crystal & space group & case & method & remark & result & observed \\
\hline
(100)-oriented perovskite TaThN$_{3}$ surface & - & - & r²SCAN+rVV10 & perhaps lowered by a distortion & surface energy σ 1.2 J/m² & - \\
HgNi$_{2}$Th$_{2}$ & P4/mbm & - & r²SCAN & - & elastic shear modulus 33 GPa; E 91 GPa & - \\
La$_{4}$Ge$_{2}$Sb & I$\bar{4}$2d & - & r²SCAN & - & elastic shear modulus 27 GPa; E 69 GPa & - \\
AuPN$_{2}$ & I$\bar{4}$2d & - & HSE & - & calculated energy band gap 1.7 eV & - \\
Sc$_{2}$Ge$_{2}$O$_{7}$ & Fd$\bar{3}$m & - & HSE & - & HSE06 minimum same-k energy spacing from the lowest conduction band to the next near the conduction band minimum (up to 5 eV) 0.00 eV & - \\
Nb$_{2}$CaO$_{6}$ & C2/m & - & r²SCAN & - & magnetization M 0.0 μB/atom & - \\
Co$_{3}$La$_{2}$SrO$_{9}$ & P$\bar{1}$ & - & r²SCAN & - & formation energy -2.4 eV atom⁻¹ & - \\
scheelite LuLiF$_{4}$ & - & - & PBEsol ΔSCF, scaled to measurement & - & predicted lowest Ce³⁺ 4f → 5d excitation energy 4.13 eV & - \\
(20$\bar{1}$)-oriented Mo$_{13}$O$_{33}$ surface & C2 & - & r²SCAN & - & work function Φ 5.3 eV & - \\
Y7TiNb8O32 & C2 & - & r²SCANh & - & average volume per atom 12 Å³/atom & - \\
CdHgTeS & I2$_{1}$2$_{1}$2$_{1}$ & - & HSE & - & calculated energy band gap 0.8 eV & - \\
Fe$_{3}$MnNb$_{2}$ & P6$_{3}$/mmc & - & GGA-PBEsol & - & formation energy -0.2 eV atom⁻¹ & - \\
Cd$_{2}$AgLi$_{9}$ & P$\bar{3}$m1 & - & GGA-PBEsol & - & density 3.18 g/cm3; E$_{hull}$ (compound itself excluded from the hull) 5 meV atom⁻¹; Fermi-level density of states 0.43 per eV per atom & - \\
Zr$_{4}$InSe$_{8}$ & R$\bar{3}$m & - & r²SCAN & - & calculated energy band gap 0.0 eV & - \\
IrRhCa$_{2}$O$_{6}$ & P2$_{1}$/c & - & r²SCAN & - & elastic shear modulus 74 GPa; E 196 GPa & - \\
(311)-oriented MgCu2-type Ni$_{2}$Sc surface & - & no spin & r²SCAN & - & work function Φ 3.9 eV & - \\
CrBiCa$_{2}$O$_{6}$ & P2$_{1}$/c & - & HSE & - & calculated energy band gap 2.3 eV & - \\
Cu3PSe4 & Pmn21 & - & r²SCAN & - & bulk modulus B 72 GPa & - \\
MnCs$_{2}$O$_{4}$ & Pnma & - & r²SCAN+U & - & elastic shear modulus 12 GPa; E 32 GPa & - \\
(100)-oriented Al$_{7}$Sr$_{6}$O$_{16}$ surface & I$\bar{4}$3d & - & r²SCAN & - & surface energy σ 1.0 J/m² & - \\
InNiAc & C2/m & - & r²SCAN & - & density 8.87 g/cm3; E$_{hull}$ (compound itself excluded from the hull) -28 meV atom⁻¹; crystal binding energy relative to isolated atoms 3.99 eV atom⁻¹; Fermi-level density of states 0.51 per eV per atom & - \\
ScYO$_{3}$ & Ibca & - & evGW0 from r²SCAN & - & lowest direct quasiparticle bandgap at the evGW₀ level 6.58 eV & - \\
ZrGe$_{2}$O$_{6}$ & C2/c & - & G₀W₀@r²SCAN, before the exciton & - & calculated E$_{g}$ (G0W0, no excitonic correction) 6.99 eV & - \\
CeRu2B & Pnma & - & r²SCAN & - & magnetization M 0.0 μB/atom & - \\
Al$_{2}$Te$_{3}$ & Cc & - & HSE & - & calculated energy band gap 2.1 eV & Al2Te3 (phase not stated): band gap 2.5 eV \\
Ruddlesden–Popper Zr$_{2}$Ba$_{3}$O$_{7}$ & - & Zn$_{\mathrm{i}}$ center & r²SCAN & - & volume occupied by a single inserted Zn atom 8.7 Å^3; change in the cell's net magnetic moment due to a single zinc interstitial 0.00 μ_B & - \\
SrIr2Al5 & Immm & - & r²SCAN & - & calculated energy band gap 0.0 eV & - \\
WHgO$_{4}$ & C2/c & - & r²SCAN+rVV10 & - & density 9.29 g/cm3; E$_{hull}$ (compound itself excluded from the hull) -34 meV atom⁻¹; crystal binding energy relative to isolated atoms 5.14 eV atom⁻¹ & density 9.212 g/cm³ (monoclinic) \\
BiGdO$_{3}$ & R$\bar{3}$ & U: 5, valence: 3 & r²SCAN+U, with Gd³⁺ and U = 5 eV & - & energy gap E$_{g}$ including the 4f states at the r2SCAN+U level 3.08 eV & - \\
byströmite (MgSb$_{2}$O$_{6}$) & - & - & r²SCAN & - & energy to create one oxygen vacancy on a crystal facet 1.26 eV & - \\
(110)-oriented RhSm surface & Pm$\bar{3}$m & - & r²SCAN & - & surface energy σ 1.2 J/m² & - \\
CuNiCoS₄ & #74 & - & r²SCAN+rVV10 & - & elastic shear modulus 52 GPa; E 137 GPa & - \\